Simulation summary

crystal; symmetry; system; method; volume [Å³ per atom]; measured
AgCo4Ru5; #123; -; SevenNet-0 (machine-learned potential); 12.9; -
niobium monoxide (NbO); #187; -; OFR2; 11.0; NbO (Pm-3m): volume = 12.44 Å³/atom (diffraction)
Rh7Sn3; #12; -; optB86b-vdW; 15.5; -
Ba2Mn3O5; #71; -; r²SCAN; 14.7; -
BiCa2CsO5; #71; -; HSE06; 16.0; -
Au2MgGeS4; Pmn21; -; PBEsol; 21.5; -
BC2Sc2; #139; +1.5% biaxial strain in the (001) plane; PBEsol; 11.9; -
LiICl2; P63/mmc; -; HSE06; 27.5; -